Simulation summary

[r2SCAN-L] SrMg4AgZn2 (space group R-3m): DOS near EF (about ±0.4 eV) = 0.428 states/eV per atom
[optB88-vdW] NbMo3 (space group R-3m), (0001)-oriented surface, 4.6 Å film: vacuum work function = 3.89 eV
[MS-B86bl] BaP3 (space group C2/m), phosphorus-site antimony (3-fold site), 1 in 24 (remark: doubtful: it includes the strain energy of another functional's geometry): substitutional energy = 0.79 eV
[vdW-DF2] Nb6MoCr (space group I4/mmm): DOS near EF (about ±0.4 eV) = 1.164 states/eV per atom
[PBEsol] ScZn2 (space group P6_3/mmc), neutral antisite scandium on the zinc sublattice (12-fold site), 36-atom cell, Zn-rich: defect formation energy = 1.90 eV
[PET-OMAD-S (machine-learned potential)] Ag3AuS2 (space group Ibam), (0 1 0)-oriented surface, 19.0 Å film: γ_surf = 0.23 J m-2
[r2SCAN] Mg3FeO4 (space group Pm-3m): net magnetic moment μ = 0.50 Bohr magnetons per atom
[PBEsol] MgTi3O6, (11-20) film, about 8 Å thick (on the ordered crystal's own axes), with C for the outermost O: average nearest-neighbor distance ⟨dNN⟩ = 1.837 Å, out-of-plane distance between the outermost atoms = 7.036 Å, nearest-neighbor distance between a substituted site and the rest of the film = 1.914 Å
[r2SCAN] α-tantalum: volume = 18.1 Å³/atom; vs observed: volume 18.06 Å³/atom (diffraction)
[PBEsol] Hf2NbVN4 (space group Cm): elastic Debye temperature θD = 574.7 K
[r2SCAN+SOC] BaRh3Ge2 (space group P6/mmm), germanium-site aluminum, 1 in 12: DOS near EF (about ±0.4 eV) = 0.363 states/eV per atom
[r2SCAN] Ca2In2Bi3 (space group C2/m), (0 0 1)-oriented surface, 10.5 Å film: vacuum work function = 4.02 eV
[SevenNet-l3i5 (machine-learned potential)] SrCaAuO2Cl (space group P2/m): heat of formation = -2.13 eV atom⁻¹
[EAM (force field)] Pt4Ag (space group C2/m), (0 0 1)-oriented surface, 12.0 Å film: γ_surf = 2.85 J m-2
[PBEsol] NbRh2Al3, (110)-oriented film, about 8 Å thick (on the ordered crystal's own axes), with Ti for the outermost Al: theoretical bandgap = 0.00 eV
[HISS+SOC] AgBiSF2 (space group Cmcm), (1 0 0)-oriented surface, 5.7 Å film (remark: doubtful: it includes the strain energy of another functional's geometry): γ_surf = 0.28 J m-2